Simulation summary

Within r²SCAN+rVV10, Ga2SeS2 in Cmc21 is found to have an E_form of -0.69 eV atom⁻¹.
the MnRh2Al4 (0001) surface in R-3m was studied in r2SCAN (remark: on (0001), next to Al and Rh), where its energy barrier for dissociating gaseous H2 on the surface (r²SCAN) equals 0.22 eV, its energy of the H2 dissociation transition state with the r2SCAN functional equals 0.22 eV and its energy of dissociatively adsorbed H2 with adjacent fragments, using the r²SCAN functional equals -0.69 eV.
Within RPBE, the Pt8Cu3Ag5 (01-12) surface in R-3m is found to have a RPBE ΔE_ads(*O) of 1.13 eV, an energy of adsorption of OH (GGA-RPBE) of 0.50 eV and a ΔE_O* − ΔE_OH* from RPBE of 0.63 eV.
Ag16Al8B7PSe32 in P-4 was studied in r²SCANh, where its calculated energy band gap equals 1.66 eV.
Within r2SCAN, Sr6PbGeO2 in Fm-3m is found to have an E_form of -1.62 eV atom⁻¹.
Within r2SCAN, Mg4TiGe3As8 in P-4 is found to have an average volume per atom of 24.9 Å³ per atom.
the KVO2(SO4)·3H2O (001) surface in P21 was studied in HSE06, as a correction to r²SCAN+rVV10, where its HSE06-calculated ionization energy (IE) equals 8.49 eV.
Within r2SCAN, Ag8Ru8O27 in P1 is found to have a total magnetic moment per atom of 0.03 μ_B/atom.
Within r2SCAN, Sr6CrTi5IrV11O48 in P1 is found to have an average volume per atom of 14.3 Å³ per atom.
Within r²SCAN+rVV10, La2NiCl4 in P21/m is found to have an average volume per atom of 24.8 Å³ per atom.
Within PBEsol, Cu4S3 in R-3m is found to have a total magnetic moment per atom of 0.00 μ_B/atom.
LaAgPd5ThS8 in Pmmm was studied in r2SCAN, where its average volume per atom equals 19.7 Å³ per atom.
Within LDA, the (012) surface of TaIr2 in Pnma is found to have an E_surf of 3.16 J m-2.
FeAlB in Cmcm was studied in r2SCAN, where its mass density equals 5.16 g/cm3, its decomposition energy (negative if stable) equals 99 meV/atom, its cohesive energy (E_coh) equals 5.00 eV atom⁻¹ and its density of states at the Fermi level equals 0.23 per eV per atom.
Within r2SCAN, Sc3Ni13B2 in P6/mmm is found to have a mass density of 7.19 g/cm3, a decomposition energy (negative if stable) of 27 meV/atom, a cohesive energy (E_coh) of 5.10 eV atom⁻¹ and a density of states at the Fermi level of 0.50 per eV per atom.
YSiTe3 in P21/c was studied in r²SCAN+rVV10, where its E_form equals -0.87 eV atom⁻¹.
Within DD-r²SCANH with spin-orbit coupling, InGa3Te4 in R3m is found to have a difference between the lowest direct and fundamental band gaps (E_dir − E_g) in DD-r2SCANH of 0.08 eV.
Within r2SCAN, the SrPt3Al2 (20-21) surface in P6/mmm (another cut) is found to have an E_surf of 1.41 J m-2.
KCo2O4 in Pmmn was studied in r²SCAN+U, where its shear elastic modulus equals 45 GPa and its modulus of elasticity in tension equals 117 GPa.
Within r2SCAN, IrOs2O6 in Pbcn is found to have an average volume per atom of 10.6 Å³ per atom.
Within r²SCAN+rVV10, the Ga7AlSb8 (111) surface in F-43m (remark: may be polar) is found to have an E_surf of 0.91 J m-2.
CuAlSi2N4 in I-4 was studied in DD-r²SCANH with spin-orbit coupling, where its calculated energy band gap equals 4.05 eV.
Pt2Te3 in R-3c was studied in r2SCAN, where its average volume per atom equals 25.1 Å³ per atom. Experimentally, Pt2Te3 (R-3m) has a volume of 23.54 Å³/atom (diffraction).
Within r²SCAN+rVV10, LaMoB4 in Cmmm is found to have a calculated energy band gap of 0.00 eV.
Tl3Ga3(TeO6)(AsO4)2 in P321 was studied in HSE06, where its calculated energy band gap equals 3.58 eV.
SrBi2O4 in C2/c was studied in r²SCAN+U, where its mass density equals 7.00 g/cm3 and its decomposition energy (negative if stable) equals -23 meV/atom. In experiments on SrBi2O4 (C2/m), the density is 7.392 g/cm³ (from XRD lattice parameters).
Within r²SCAN+rVV10, Na3Ba2Th3F18 in Im-3m is found to have a total magnetic moment per atom of 0.00 μ_B/atom.
Within r²SCANh, Y7Sc4AsN12 in P3m1 is found to have an average volume per atom of 13.5 Å³ per atom.
Within r2SCAN, RbHf4N5 in P63mc is found to have a shear elastic modulus of 108 GPa and a modulus of elasticity in tension of 269 GPa.
iron(III) oxide in Ia-3 was studied in r²SCAN+U, where its maximum local magnetic moment equals 3.97 μ_B, its magnetisation μ_0M equals 0.00 T and its magnetic energy difference ΔE = E_other − E_FM (lowest-energy other order) equals -126 meV per magnetic atom. In experiments on it, the ordered moment is 4.02 μB (for Fe, 10 K, neutron powder diffraction). In experiments on Fe2O3 (spinel, Fd-3m), the saturation magnetisation is 0.524 T (cation-deficient spinel, varies with heat treatment and atmosphere).
SrCaBe2O4 in Pc was studied in evGW0, where its calculated energy band gap equals 7.83 eV.
the Li2HoYTe4 (10-1) surface in P2/m was studied in r2SCAN, where its E_surf equals 0.44 J m-2.